Calculated properties

A 2D sheet of Bi2SeTe2 (uniaxial strain εyy = +1%, y in-plane and ⊥ shortest lattice vector) was studied in PBE (remark: doubtful), where its E_vac − E_CBM equals 4.96 eV.
YScGaN3 in Imm2 (at 10 GPa) was studied in PBEsol, where its maximum first-shell bond length around scandium equals 2.295 Å and its ΔV/V equals -4.668 %.
GaPN2O in Cm (-3% biaxial strain in the (001) plane) was studied in SevenNet-0 (machine-learned potential), where its E_strain equals 22.47 meV atom⁻¹ and its mean biaxial stress (tension positive) equals -10.15 GPa.
double perovskite Sr2FeCoO6 in Fm-3m was studied in PBEsol, where its total magnetic moment per atom equals 0.57 μ_B/atom. Measurements on SrFe0.5Co0.5O3 (alloy, Pm-3m) find a saturation moment per atom of 0.6 μB.
cubic magnesium germanide (at the lattice parameters of Mg2Si) was studied in r2SCAN (remark: doubtful), where its elastic stiffness coefficient c11 equals 129.6 GPa, its elastic stiffness coefficient c12 equals 25.20 GPa, its Poisson's ratio νH in the Hill approximation equals 0.168 and its longitudinal acoustic velocity (polycrystalline average) equals 6.365 km s⁻¹. When unstrained Mg2Ge (Fm-3m) is measured, the C11 is 118 GPa (single crystal, 298 K, adiabatic) and the C12 is 23 GPa (sound velocities).
HfTiN2 (hafnium titanium nitride) in P-6m2, hexagonal was studied in SevenNet-l3i5 (machine-learned potential), where its formation enthalpy equals -1.69 eV/atom.
CdSn2Zn3O6 (cadmium tin zinc oxide) in Pmm2, orthorhombic was studied in HSE06, where its calculated energy band gap equals 0.94 eV.
Ga4PAs2Sb in Cm, monoclinic was studied in r2SCAN, where its conduction-band effective mass equals 0.06 mₑ.